DFT results

compound  symmetry  system  functional  remark  result  lab value
WMoTe4  P-6m2  at 4.5 GPa  r2SCAN+rVV10  -  calculated direct band gap 1.083 eV  -
SnTi₂PbO₆  #99  -1.5% (110) biaxial strain  r²SCAN  -  calculated bandgap energy 1.10 eV  -
TaNb2C3  Immm  -  PET-MAD-S 1.6 (machine-learned potential)  -  G_VRH 123.8 GPa; Hill Young's modulus EH 315.1 GPa; Poisson's ratio (Voigt–Reuss–Hill average) 0.272; longitudinal sound velocity vl (polycrystalline) 6.323 km s⁻¹; isotropic aggregate VS 3.539 km s⁻¹; Debye temperature from elastic constants 523.0 K  -
RuZrC  #189  -  vdW-DF  -  density of electronic states g(E) within roughly 0.2 eV on either side of the Fermi level 0.491 states/eV per atom  -
ZrSi₃C₂Ge₂  #25  -  r²SCAN  -  calculated bandgap energy 0.00 eV  -
Al₂EuSe₄  #66  -  PBE+U  -  magnetization M 1.00 μB/atom  -
Mo₂W₂S₅Se₃  #156  +3.6% (0001) biaxial strain  GFN1-xTB (tight binding)  doubtful: it relaxed to a cell whose proportions differ from the given one's by over 8%; without LO-TO splitting  highest phonon wavenumber at q = 0 (without LO–TO splitting) 412 cm⁻¹  -
NbP  #187  -  GGA-PBEsol  -  bulk modulus K 199 GPa  NbP (I41md): bulk modulus = 207 GPa (synchrotron XRD in a diamond anvil cell)
SnNiLaH₂  #194  under uniaxial strain of +1.5% in the [0001] direction  r²SCAN  -  volume 15.0 A^3/atom  -
A-type Y₂O₃  -  -  PBE+D3(BJ)-ATM  -  εs 20.2  Y2O3 (cubic, Ia-3): static permittivity = 15
Bi2Te2Se  -  sheet, +2% biaxial strain in its plane  GGA-PBEsol  -  lowest zone-centre optic mode frequency (negative when imaginary) 35.24 cm⁻¹  -
ZnCaO₂  #156  -  GW (G₀W₀@PBE)  -  calculated bandgap energy 3.00 eV  -
Co₇PtGe₇Si  #8  -3% (010) biaxial strain  r2SCAN+rVV10  doubtful  density of electronic states g(E) within roughly 0.4 eV on either side of the Fermi level 0.573 states/eV per atom  -
AlInZn  #99  -  GGA-PBEsol  -  density of electronic states g(E) within roughly 0.2 eV on either side of the Fermi level 0.363 states/eV per atom; stiffness matrix element C11 71.87 GPa; stiffness matrix element C12 41.97 GPa; stiffness matrix element C13 50.32 GPa; stiffness matrix element C33 109.9 GPa; stiffness matrix element C44 -1.82 GPa  -
Pb2Si3C3Sn2  R3m  -  DFT-LDA  -  formation energy 0.34 eV atom⁻¹  -
Zr2GaSi3  C2/m  -  PET-OMat-S (machine-learned potential)  -  formation energy -0.62 eV atom⁻¹  -
GaGe  #216  -  optB86b-vdW  without LO-TO splitting  highest phonon wavenumber at q = 0 (without LO–TO splitting) 194 cm⁻¹  -
CdCl₂  #166  -  PBE+D3  -  calculated bandgap energy 3.34 eV  band gap = 6.4 eV (single crystal, near-normal-incidence reflectance)
ReSnS₃Se  #156  pressure: 1 GPa  rVV10  -  volume 21.6 A^3/atom  -
PbGe₇  #156  -  GGA-PBE  -  lattice parameter a 4.168 Å; c-axis lattice parameter 13.86 Å; density ρ 5.701 g/cm3; average nearest-neighbor distance ⟨dNN⟩ 2.535 Å; distance from lead to the closest atom in its first coordination shell 2.673 Å; maximum first-shell bond length around lead 2.754 Å  -
Al₃PAs₂  #119  -  DFT-LDA  -  volume 21.5 A^3/atom  -
Al₄NiRhRu₂  #166  under uniaxial strain of -1% in the [0001] direction  PW91  -  density of electronic states g(E) within roughly 0.2 eV on either side of the Fermi level 0.193 states/eV per atom; energy relative to the unstrained structure 1.233 meV/atom; uniaxial stress (+ tensile, − compressive) -3.044 GPa  -
CoMnY  #74  +2% (001) biaxial strain  MACE-MPA-0 (machine-learned potential)  -  volume 16.6 A^3/atom  -
B₆N₅P  #146  -2.4% (0001) biaxial strain  GGA-PBEsol  without LO-TO splitting  highest phonon wavenumber at q = 0 (without LO–TO splitting) 1144 cm⁻¹  -
V4CN3  P3m1  -1.5% uniaxial strain along [11-20]  MACE-MPA-0 (machine-learned potential)  doubtful: it relaxed to a cell whose proportions differ from the given one's by over 8%  volume 10.8 A^3/atom  -
PdMgTe₄  #14  -  GGA-PBEsol  -  distance from tellurium to the closest atom in its first coordination shell 2.668 Å; maximum first-shell bond length around tellurium 2.981 Å  -
Mn₄MgO₈  #166  FM ordering  GGA-PBEsol  -  formation energy -1.87 eV atom⁻¹  -
NbVS₄  #65  pressure: 8 GPa  DFT-LDA  -  density of electronic states g(E) within roughly 0.2 eV on either side of the Fermi level 0.602 states/eV per atom  -
MoWS₄  -  sheet  HSEsol  -  calculated direct band gap 2.192 eV  -
CaI2  Pnnm  -  GGA-PBEsol  -  volume 39.9 A^3/atom  -
SnGeS4  P2/m  +4.5% shear strain between [010] and [001]  HSE06@PBE  -  calculated direct band gap 1.760 eV  -
MoW₂NbS₈  #25  -2% (010) biaxial strain  PBE+D3(BJ)  -  maximum first-shell bond length around molybdenum 2.401 Å; lattice strain perpendicular to the (010) planes 0.584 %  -